DFT results

At the PBEsol level, a two-dimensional crystal of GeBi<sub>2</sub>Te<sub>4</sub> (uniaxial strain of +2% parallel to the shortest primitive vector) shows a mean distance to the nearest neighbour of 2.998 Å, a height between the outermost atoms of 10.85 Å, a shortest distance from Te to its first shell of neighbours of 2.964 Å, a longest distance from Te to its first shell of neighbours of 3.240 Å and a transverse strain in the plane of -0.462 %. According to PBEsol, antiperovskite SnSc<sub>3</sub>C has a formation energy of -0.9 eV/atom. At the PET-MAD-S 1.6 (machine-learned potential) level, cubic CsO4Cl (F-43m) shows a volume of 20 Å³/atom. Measurements on CsO4Cl (F-43m) find a volume of 21.01 Å³/atom (diffraction). According to GW (G0W0@PBE), ordered Si<sub>0.5</sub>Ge<sub>0.5</sub> (#156) (-1% uniaxial deformation along [0001]) has a calculated smallest direct gap of 1.308 eV.